First-principles data

stibnite (diantimony trisulfide), +1.5% biaxial strain in the (100) plane / r2SCAN+D3(BJ) / a 11.30 Å / b lattice parameter 3.893 Å / cell length c 11.32 Å / density 4.531 g/cm^3 / mean NN distance 2.502 Å / min. S–1NN distance 2.463 Å [measured: Sb2S3 (Pnma): a = 11.32, b = 3.833, c = 11.233 Å (diffraction, on the paper's own axes); unstrained Sb2S3 (stibnite, Pnma): density = 4.63 g/cm³ (calculated from X-ray cell)]
Ni$_2$AgAl$_3$ in P3m1, No. 156 / r2SCAN / a 2.779 Å / cell length c 12.37 Å / density 6.145 g/cm^3 / mean NN distance 2.486 Å
NiAs-type PtSn in P6$_3$/mmc, No. 194 / PBEsol / a 4.124 Å / cell length c 5.440 Å / density 13.01 g/cm^3 / mean NN distance 2.731 Å / minimum nearest-neighbour distance for Pt 2.720 Å [measured: a = 4.1, c = 5.43 Å (NiAs type, composition may deviate from nominal), density = 13.18 g/cm³ (niggliite, nickeline group)]
Sc5Ag4Zn in P4/mmm / r2SCAN / a 3.380 Å / cell length c 17.18 Å / density 6.105 g/cm^3 / mean NN distance 2.934 Å
1T-zirconium(IV) telluride, -0.8% uniaxial strain along [1-100] / r2SCAN+D3(BJ) / a 3.961 Å / cell length c 6.718 Å / density 6.273 g/cm^3 / mean NN distance 2.896 Å / min. Zr–1NN distance 2.896 Å / first-shell Zr bond distance (max.) 2.902 Å [measured: unstrained ZrTe2 (CdI2 type, P-3m1): a = 3.95 Å; unstrained ZrTe2 (P-3m1): density = 6.38 g/cm³]
LaHgPb in P6$_3$mc, No. 186 / r2SCAN / a 5.166 Å / cell length c 7.571 Å / density 10.37 g/cm^3 / mean NN distance 3.131 Å
ScHf$_5$N$_4$ in C2/m, No. 12 / r2SCAN / a 13.60 Å / b lattice parameter 3.223 Å / cell length c 6.495 Å / density 11.96 g/cm^3 / mean NN distance 2.209 Å / conventional unit cell angle β 104.3 degrees
Cs$_2$AgCuBr$_6$ in I4/mmm, No. 139, +3% biaxial strain in the (001) plane / r2SCAN / a 7.726 Å / cell length c 11.25 Å / density 4.534 g/cm^3 / mean NN distance 2.724 Å / min. Cs–1NN distance 3.876 Å / first-shell Cs bond distance (max.) 3.934 Å
RbHg$_2$ScTe$_4$ in I222, No. 23 / HSE06 / a 7.311 Å / b lattice parameter 9.199 Å / cell length c 9.727 Å / density 5.290 g/cm^3 / mean NN distance 2.838 Å / min. Hg–1NN distance 2.657 Å
EuAg in Pnma, No. 62 / PBEsol / a 7.685 Å / b lattice parameter 4.678 Å / cell length c 6.023 Å / density 7.971 g/cm^3 / mean NN distance 3.019 Å [measured: a = 8.037, b = 4.764, c = 6.258 Å (diffraction, on the paper's own axes)]
Ba$_2$LaNbO$_6$ in C2/m, No. 12 / HSE06 / a 10.49 Å / b lattice parameter 6.075 Å / cell length c 6.142 Å / density 6.247 g/cm^3 / mean NN distance 2.172 Å / conventional unit cell angle β 125.1 degrees
In$_4$AlN$_3$As$_2$ in Cm, No. 8, -1% uniaxial strain along [010] / r2SCAN / a 12.42 Å / b lattice parameter 3.680 Å / cell length c 9.411 Å / density 6.104 g/cm^3 / mean NN distance 2.170 Å / min. Al–1NN distance 1.876 Å
Ta2SiSeTe in P3m1, -1% uniaxial strain along [1-100] / r2SCAN+D3(BJ) / a 3.610 Å / cell length c 9.441 Å / density 9.243 g/cm^3 / mean NN distance 2.585 Å / min. Te–1NN distance 2.823 Å / first-shell Te bond distance (max.) 2.831 Å
CIF3 in Cmc21, -0.75% biaxial strain in the (010) plane / HSE06+D3 / a 8.029 Å / b lattice parameter 10.81 Å / cell length c 4.884 Å / density 3.069 g/cm^3 / mean NN distance 1.495 Å / min. C–1NN distance 1.334 Å
RbVBr3 in P63/mmc, +1.5% uniaxial strain along [1-100] / r2SCAN / a 7.530 Å / cell length c 6.441 Å / density 3.987 g/cm^3 / mean NN distance 2.859 Å / min. V–1NN distance 2.644 Å / first-shell V bond distance (max.) 2.649 Å [measured: unstrained RbVBr3 (P63/mmc): a = 7.408, c = 6.28 Å (diffraction)]
Eu$_3$SnZnTe$_5$ in R3m, No. 160, -1.5% biaxial strain in the (0001) plane / PBEsol / a 4.333 Å / cell length c 55.34 Å / density 7.075 g/cm^3 / mean NN distance 3.081 Å / min. Zn–1NN distance 2.920 Å / first-shell Zn bond distance (max.) 2.923 Å
Cu$_2$ZnSnO$_4$ in P$\bar{1}$, No. 2, C2/m order / HSE06 / a 3.172 Å / b lattice parameter 5.506 Å / cell length c 6.074 Å / density 6.177 g/cm^3 / mean NN distance 1.904 Å
CoB$_2$SnO$_6$ in R$\bar{3}$, No. 148 / r2SCAN / a 4.732 Å / cell length c 14.88 Å / density 5.098 g/cm^3 / mean NN distance 1.521 Å [measured: a = 4.723, c = 14.911 Å (300 K, powder X-ray diffraction)]
CaZrSeO$_6$ in P312, No. 149, -1.6% biaxial strain in the (11-20) plane / HSE06 / a 5.153 Å / cell length c 4.879 Å / density 4.472 g/cm^3 / mean NN distance 1.887 Å / min. O–1NN distance 1.787 Å / first-shell O bond distance (max.) 1.799 Å
Zr$_2$CrAg in P4/mmm, No. 123, +1% biaxial strain in the (001) plane / r2SCAN / a 3.255 Å / cell length c 7.029 Å / density 7.631 g/cm^3 / mean NN distance 2.833 Å / min. Cr–1NN distance 2.764 Å / first-shell Cr bond distance (max.) 2.764 Å
AlGaNAs in Pmm2, No. 25, Pmm2 order with 67% unlike pairs / r2SCAN / a 3.540 Å / b lattice parameter 3.624 Å / cell length c 15.02 Å / density 4.799 g/cm^3 / mean NN distance 2.097 Å
SnSiN$_2$ in Ima2, No. 46, at 20 GPa / r2SCAN / a 5.291 Å / b lattice parameter 7.211 Å / cell length c 4.736 Å / density 6.426 g/cm^3 / mean NN distance 1.833 Å / min. N–1NN distance 1.692 Å
NiGeF$_4$ in Pmn2$_1$, No. 31 / PBEsol / a 5.386 Å / density 4.301 g/cm^3 / mean NN distance 1.966 Å
Ni$_4$Au$_2$CuAgPb$_8$ in C2/m, No. 12, at 1 GPa / r2SCAN / a 10.62 Å / b lattice parameter 8.569 Å / cell length c 9.078 Å / density 12.16 g/cm^3 / mean NN distance 2.657 Å / min. Pb–1NN distance 2.639 Å
PbGe$_2$Se$_3$ in P2$_1$/m, No. 11 / PBEsol / a 6.910 Å / b lattice parameter 3.992 Å / cell length c 10.66 Å / density 6.819 g/cm^3 / mean NN distance 2.764 Å / conventional unit cell angle β 102.6 degrees
Ta$_7$W in C2/m, No. 12 / r2SCAN / a 9.877 Å / b lattice parameter 4.643 Å / cell length c 6.594 Å / density 16.92 g/cm^3 / mean NN distance 2.802 Å / conventional unit cell angle β 109.7 degrees
La$_2$ZrN$_2$Se$_2$ in I4/mmm, No. 139 / HSE06 / a 4.280 Å / cell length c 15.36 Å / density 6.549 g/cm^3 / mean NN distance 2.490 Å
Ge$_5$C$_7$ in Cm, No. 8 / r2SCAN / a 10.44 Å / b lattice parameter 3.001 Å / cell length c 9.319 Å / density 5.540 g/cm^3 / mean NN distance 1.777 Å / conventional unit cell angle β 113.3 degrees
FePd$_8$Cu$_2$ in C2/m, No. 12 / PBEsol / a 13.62 Å / b lattice parameter 3.846 Å / cell length c 6.054 Å / density 11.29 g/cm^3 / mean NN distance 2.649 Å / conventional unit cell angle β 106.4 degrees
Se (elemental selenium) in Cmme, No. 67, at 6 GPa / r2SCAN+D3(BJ) / a 4.264 Å / b lattice parameter 9.600 Å / cell length c 4.221 Å / density 6.072 g/cm^3 / mean NN distance 2.225 Å / min. Se–1NN distance 2.225 Å [measured: Se (phase not stated) at ambient pressure: density = 4800 kg/m³, or 4.8 g/cm³ (at STP)]
AgCu$_7$ in R$\bar{3}$m, No. 166 / r2SCAN / a 2.611 Å / cell length c 50.13 Å / density 9.302 g/cm^3 / mean NN distance 2.528 Å
Ge$_2$Si$_3$C$_7$ in Amm2, No. 38, at 3 GPa / r2SCAN+rVV10 / a 6.321 Å / b lattice parameter 2.902 Å / cell length c 16.47 Å / density 3.446 g/cm^3 / mean NN distance 1.614 Å / min. Ge–1NN distance 1.773 Å